ordered RhPSe₀.₇₅S₀.₂₅ in R3 / PBEsol / volume 15.8 Å³/atom
Ag₄Co in Ibam / r²SCAN / volume 16.6 Å³/atom
Fe2RhMn3Ni2 in R3m / PBEsol (remark: doubtful) / volume 10.9 Å³/atom
Hf₅Bi₄ in I4/m, -1.6% biaxial strain in the (001) plane / HSE06 / volume 25.6 Å³/atom
SrTaH7 in P21/m / r²SCAN / volume 9.9 Å³/atom
Ti₂N₂Se in P6₃/mmc / PBEsol / volume 12.5 Å³/atom
C₈H₁₀N₂O₆ in P1, at 3 GPa / HSE06+D3 / volume 7.9 Å³/atom; vs observed: C8H10N2O6 (P1) at ambient pressure: volume = 9.63 Å³/atom (293 K, diffraction)
CoNiAl₁₂ in P-1, -1.2% uniaxial strain along [001] / PET-OMAD-S (machine-learned potential) / volume 15.1 Å³/atom
BiSbSeTe₂ in C2, at 3 GPa / optB88-vdW / volume 30.8 Å³/atom
Sr₂LaTaO₆ in C2/m, -1% biaxial strain in the (001) plane / MACE-MPA-0 (machine-learned potential) / volume 15.4 Å³/atom
C₅H₆N₂O₅ in P-1, +2.4% biaxial strain in the (001) plane / r²SCAN+rVV10 / volume 9.0 Å³/atom; vs observed: unstrained C5H6N2O5 (P-1): volume = 9.51 Å³/atom (298 K, diffraction)
ordered Ga₀.₅Al₀.₅BAs₂ in Ima2 / HSE06 / volume 18.1 Å³/atom
PdTe2Br6 in P-1, at 8 GPa / rVV10 / volume 25.5 Å³/atom
FeIr₆Cu in P4/mmm / r²SCAN (remark: doubtful) / volume 13.8 Å³/atom
PdF3 in R-3c, +3.6% biaxial strain in the (10-10) plane / PET-OMat-S (machine-learned potential) / volume 14.4 Å³/atom; vs observed: unstrained PdF3 (R-3c): volume = 12.78 Å³/atom (diffraction)
C₂₆H₁₈Se₂ in P-1, at 2 GPa / r²SCAN+D3(BJ) / volume 9.2 Å³/atom; vs observed: C26H18Se2 (P-1) at ambient pressure: volume = 11.06 Å³/atom (292 K, diffraction)
ordered In₀.₇₅Al₀.₂₅Sb₀.₃₇₅As₀.₆₂₅ in R3m, at 2 GPa / PET-MAD-S 1.6 (machine-learned potential) / volume 28.3 Å³/atom
RbLiSe in P4/nmm, +2.4% uniaxial strain along [100] / PBEsol / volume 26.1 Å³/atom
Sc2InN in R-3m / r²SCAN / volume 17.2 Å³/atom
Chevrel-phase Mo₃Te₄ / HISS / volume 25.7 Å³/atom; vs observed: volume = 24.94 Å³/atom (293 K, diffraction)
C₂₂H₁₂N₂O₂S in P-1, at 2 GPa / rVV10 / volume 9.0 Å³/atom; vs observed: C22H12N2O2S (P-1) at ambient pressure: volume = 10.21 Å³/atom (173 K, diffraction)
LiNbO3-type ZnGeO3 in R3c, at 4.5 GPa / HSE06 / volume 9.3 Å³/atom
TiHfCN in P4/mmm / r²SCAN / volume 11.0 Å³/atom
Ti₂CrPt in Ama2 / r²SCAN+rVV10 (remark: not the ground state; doubtful) / volume 15.0 Å³/atom
LiScPdNi in F-43m / r²SCAN-L / volume 14.8 Å³/atom
Mo₄CuPt₂Ni in Amm2 / PBEsol / volume 14.1 Å³/atom
Pb2SnTiO6 in Fm-3m, +0.75% biaxial strain in the (001) plane / r²SCAN / volume 13.0 Å³/atom
SrRuO₃ in P2₁/m / SCAN+rVV10 / volume 12.5 Å³/atom; vs observed: SrRuO3 (Pnma): volume = 12.08 Å³/atom (diffraction)
PdTe₂ in Pa-3, at 4 GPa / WC / volume 22.7 Å³/atom; vs observed: PdTe2 (P-3m1) at ambient pressure: volume = 23.90 Å³/atom (113 K, diffraction)
BaZn₂As₂ in P-3m1 / PET-OMAD-S (machine-learned potential) / volume 23.5 Å³/atom; vs observed: BaZn2As2 (Pnma): volume = 23.19 Å³/atom (diffraction)
Hf₅SnN₈ in F-43m / r²SCAN / volume 13.2 Å³/atom
RhTeCl in C2/m / r²SCAN+rVV10 / volume 23.3 Å³/atom